Computed values

crystal; symmetry; case; functional; remark; cell volume per atom [A^3/atom]; experimental value
Sr2ZrSnO6; I4/m; -0.8% uniaxial strain along [001]; LDA; -; 13.1; -
Sn3Ge5C2; Imm2; -; MACE-MPA-0 (machine-learned potential); -; 21.3; -
Ti2AgN2; P4mm; at 10 GPa; MACE-MPA-0 (machine-learned potential); doubtful: it relaxed to a cell whose proportions differ from the given one's by over 8%; 13.8; -
Pb2ZrNbO6; Pmm2; -; PBEsol; -; 13.9; -
SiC7; P-43m; -; PET-OMAD-S (machine-learned potential); -; 6.8; -
In2GeSiO7; Cm; +1% biaxial strain in the (001) plane; SevenNet-0 (machine-learned potential); -; 13.0; -
InNaO; P4/mmm; -; WC; -; 16.8; -
ordered Na0.5Li0.5TaO3; R3; -; PBEsol; -; 11.3; -
Mg3Zn2CdO6; Pm; -0.8% uniaxial strain along [010]; PET-MAD-S 1.6+D3(BJ) (machine-learned potential); -; 12.3; -
TlGaBi2; P4/mmm; -; SevenNet-0 (machine-learned potential); -; 29.9; -
VTaSi2; R-3m; -; PBE; -; 15.9; -
tetragonal PbTiO3; P4mm; +1% biaxial strain in the (001) plane; PBEsol; -; 12.5; unstrained PbTiO3 (P4mm): volume = 12.62 Å³/atom (298 K, diffraction)
ordered Hf0.5Zr0.5O2; P-4m2; -; PET-OMAD-S (machine-learned potential); -; 11.0; -
MgGa2S2Se2; C2; -; PBEsol; -; 23.3; -
ordered GaP0.6Sb0.4; R3m; -; PBEsol; -; 23.4; -
ordered Si0.5Ge0.5; P63mc; -; PBEsol; -; 21.4; -
fluorite-type PtGa2; Fm-3m; -; PET-OMAD-S (machine-learned potential); -; 17.3; volume = 17.21 Å³/atom (diffraction)
Si4CSn3; Pm; +1% uniaxial strain along [010]; r2SCAN; -; 22.1; -
CoNi3Si8; C2/m; +1% uniaxial strain along [010]; PET-MAD-S 1.6 (machine-learned potential); -; 12.8; -
TaWO4; P-421m; -; PET-OMat-S (machine-learned potential); doubtful: it relaxed to a cell whose proportions differ from the given one's by over 8%; 12.6; -
rock-salt lead(II) telluride; Fm-3m; -; revPBE; -; 36.8; volume = 33.73 Å³/atom (diffraction)
WMo3C4; P63/mmc; +2.4% biaxial strain in the (0001) plane; LDA; -; 10.5; -
PbGe; P63mc; -; PET-MAD-S 1.6 (machine-learned potential); -; 32.2; -
YIn3N4; Cmmm; -1.5% biaxial strain in the (100) plane; MACE-MPA-0 (machine-learned potential); -; 13.2; -